crystal; space group; case; theory; remark; result; experiment
Ga4As3P; P-43m; -; DFT-PBEsol; -; calculated min. direct gap 0.735 eV; Ga4As3P (alloy, F-43m): band gap = 1.72 eV (film, photoluminescence)
K2Ti4Mn2O13; C2/m; -; DFT-r2SCAN; -; maximum atom-resolved spin moment 2.830 μ_B; -
WAlCrN3; R32; -; BLYP; doubtful: it includes the strain energy of another functional's geometry; E_f -0.59 eV per atom; -
manganese ditelluride; Pa-3; -; DFT-PBE; -; calculated E_gap 0.00 eV; -
Sn3S2Se4; -; sheet, -0.8% biaxial strain in its plane; DFT-HSE06; doubtful; E_vac − E_CBM 4.87 eV; -
WMoO6; Imma; -; PET-OMAD-S (machine-learned potential); -; mean atomic volume 14.0 Å³/atom; -
InGa3Se4; P3m1; +2.4% uniaxial strain along [11-20]; PET-OMAD-S+D3(BJ) (machine-learned potential); -; "E(ε) − E(0) 2.846 meV atom⁻¹; uniaxial stress (tension positive) 1.600 GPa"; -
vanadium(IV) selenide; P-3m1; -; HSEsol; -; net magnetic moment μ 0.00 μB/atom; -
BiScSe2Te; R3m; -; PBE+D3(BJ); -; m_e* 1.08 mₑ; -
HfNbSi2; Cmmm; -; DFT-PBE; -; electronic DOS in a window of about ±0.2 eV centered on the Fermi energy 0.541 states/eV per atom; -
Na2GeSnO4; P-6m2; -; DFT-PBEsol; doubtful: it includes the strain energy of another functional's geometry; E_f -1.33 eV per atom; -
InLi7O4; C2/m; -; SevenNet-0 (machine-learned potential); -; lowest optical phonon frequency at Γ (imaginary shown as negative) -155.0 cm-1; -
Nb2CN; P4/nmm; uniaxial strain ∥ [001]: +4.5%, transverse dimensions constant; DFT-PBEsol; -; calculated E_gap 0.00 eV; -
ZnHgI4; P-4m2; -; r2SCAN+rVV10; -; E_f -0.76 eV per atom; -
HfNbN2; P-6m2; -; optB88-vdW; -; "electronic DOS in a window of about ±0.2 eV centered on the Fermi energy 0.451 states/eV per atom; Fermi-surface average of v_F 3.257 10⁵ m/s"; -
InGa4P5; R3m; -; DFT-PBEsol; -; mean atomic volume 21.1 Å³/atom; -